Computed values

Formula	Space group	System	Functional	Remark	Result	lab value
CsSb2S4	P-1	-	DD-r2SCANH with spin-orbit coupling	-	calculated band gap Eg 2.18 eV	optical gap 2.05 eV (at an unstated temperature)
MgPd6Ga	Cmmm, No. 65	-	r2SCAN	-	crystal density 10.16 g/cm³; signed distance to the hull of all other phases (positive above) 29 meV atom⁻¹; cohesion energy 4.11 eV per atom; DOS at the Fermi level 0.56 per eV per atom	-
LiScVO4	Imma	-	r2SCAN	-	enthalpy of formation -2.97 eV per atom	-
Ga2Al2SnSb2Se	Fmm2, No. 42	-	r2SCAN	-	high-frequency dielectric constant ε∞ (r2SCAN) 12.74	-
Zn2Si2SbAs3	C2, No. 5	-	strained cells' stresses (r2SCAN)	-	longitudinal elastic constant supplied to AMSET 129 GPa	-
rocksalt NaCl	Fm-3m, No. 225	-	r2SCAN+rVV10	-	enthalpy of formation -2.15 eV per atom	formation enthalpy -411 kJ/mol (298 K, thermochemical table)
AgCdInS3	Cm, No. 8	-	Boltzmann equation in r2SCAN+rVV10	-	Wigner coherence term as a fraction of the total lattice thermal conductivity at 300 K (r2SCAN, Boltzmann transport) 9.14 %; lattice thermal conductivity anisotropy ratio κ_max/κ_min at 300 K (BTE, r2SCAN) 1.75; 300 K lattice thermal conductivity (LTC) in the lowest-κ direction from r2SCAN Boltzmann transport calculations 0.86 W m⁻¹ K⁻¹; mean ratio of phonon line width to phonon frequency at 300 K (DFT-BTE, r2SCAN) 3.66 %; mean κ_lat at T = 300 K obtained by solving the phonon Boltzmann equation with r2SCAN force constants 1.10 W m⁻¹ K⁻¹	-
HfMoO4	C2/m, No. 12	-	HSE06	-	calculated minimum direct energy gap 1.90 eV	-
AgBr2	C2/m, No. 12	-	r2SCAN+rVV10	-	V/N 27.2 Å³ per atom	-
La2Pt4AlSi3	P-4m2, No. 115	-	r2SCAN	-	middle principal plasma frequency normalised by the highest 1; α_sol (flat surface) 42 %; visible light transmittance of a film 200 nm thick 0.00 %; plasmonic figure of merit −ε′/ε″ at 555 nm 0.00; R(555 nm) 40 %; absolute reflectance anisotropy between polarizations at 555 nm 13 points	-
2H-MoS2	P63/mmc, No. 194	-	r2SCAN+rVV10	-	crystal density 4.86 g/cm³; signed distance to the hull of all other phases (positive above) 5 meV atom⁻¹; cohesion energy 5.02 eV per atom	density 5 g/cm³ (C7 type, single crystal, X-ray density), cohesive energy 5.18 eV per atom
LaZnPO	P4/nmm, No. 129	(102)-oriented surface	r2SCAN+rVV10	-	VBM depth below vacuum 3.92 eV	-
Sr2ZrO4	P42/ncm, No. 138	(001)-oriented surface	r2SCAN	-	VBM depth below vacuum 4.37 eV	-
Ti2AlGe3	Amm2, No. 38	-	r2SCAN+rVV10, from the optical spectrum	-	free-carrier plasma energy 3.20 eV	-
Sc2SBr2	P3m1	element: S, hole: whole	r2SCAN	-	offset of the first spectral maximum above the first inflection 1.6 eV	-
ZnCoFe4O8	F-43m	-	r2SCAN+U	without scattering by spins	κph,a (300 K, r2SCAN+U BTE) 21.34 W m⁻¹ K⁻¹; κ_lat,b (300 K, BTE, r²SCAN+U) 21.34 W m⁻¹ K⁻¹; lattice thermal conductivity along the c axis at 300 K (BTE, r2SCAN+U) 21.34 W m⁻¹ K⁻¹; maximum directional κL at 300 K from the r2SCAN+U phonon Boltzmann transport equation 21.34 W m⁻¹ K⁻¹; average κL at 300 K without isotope scattering (r2SCAN+U, phonon BTE) 21.50 W m⁻¹ K⁻¹	-
Ge3AsP2	C2/m, No. 12	-	r2SCAN+rVV10	-	V/N 22.2 Å³ per atom	-
GaS	R3m	-	r2SCAN	-	crystal density 3.75 g/cm³; signed distance to the hull of all other phases (positive above) -94 meV atom⁻¹; cohesion energy 3.67 eV per atom	GaS (hexagonal (lamellar), P63/mmc): density 3.86 g/cm³
YCr2AsO8	Cm, No. 8	-	r2SCAN+U	-	magnetic moment per atom 0.00 μ_B/atom	-
Mg3SeS2	P-3m1, No. 164	-	time-dependent LDA	-	TDDFT principal electron energy-loss peak position 17.3 eV	-
CdZn2S3	Cc, No. 9	-	DD-RSH-CAM with spin-orbit coupling	-	calculated band gap Eg 3.44 eV	-
Ca4Bi2O9	P-3c1	-	r2SCAN	-	effective mass of electrons 0.53 m_e	-
SrGa2S4	Cccm, No. 66	(011)-oriented surface	r2SCAN	-	surface energy per unit area 0.29 J/m^2	-
CaAgPO4	Cmcm	-	TASK	-	calculated offset of the lowest direct gap above the band gap from the TASK meta-GGA 0.93 eV	-